First-principles data

compound	space group	system	expt.	functional	remark	result
K₂Dy₄Cu₄S₉	C2/m, No. 12	-	volume 21.20 Å³/atom (diffraction)	r²SCAN	-	volume per atom 21.1 Å^3/atom
HfMnAs₂	P3m1, No. 156	(10-10)-oriented surface	-	r²SCAN	may be polar	surface energy σ 0.86 J/m2
La₂MgAl₂O₇	P-42₁m, No. 113	(211)-oriented surface	-	r²SCAN	-	surface energy σ 1.25 J/m2
Pb₂MgZn₇Sn₂O₈	P1, No. 1	-	-	r2SCAN+rVV10	-	formation energy from the elements -1.35 eV per atom
Ca2V2O7	P41212	-	Ca2V2O7 (P-1): band gap 2.67 eV (powder, UV-visible absorption edge)	HSE06	-	calculated smallest direct band-gap energy Eg,dir 4.83 eV
RbYPt₄	R-3m, No. 166	-	-	r²SCAN	-	net spin moment 0.00 Bohr magnetons per atom
AcHfN₂	R-3m, No. 166	-	-	r²SCAN	-	calculated bandgap energy 0.00 eV
brannerite-type zinc metavanadate	-	-	bulk modulus 129 GPa (monoclinic ambient phase, 300 K, high-pressure synchrotron powder XRD)	r²SCAN	-	compression modulus 61 GPa
Ga4SnO8	C2/m	(20-1) surface	-	r²SCAN	-	IP 8.06 eV
Mg₁₃InTe₇Se₇	P1, No. 1	(010)-oriented surface	-	r²SCAN	-	surface energy σ 0.48 J/m2
Cs2O	P-3m1	(01-12) surface	-	r2SCAN+rVV10	-	surface energy σ 0.21 J/m2
β-Mn2V2O7	C2/m	-	-	r2SCAN+U	-	net spin moment 0.91 Bohr magnetons per atom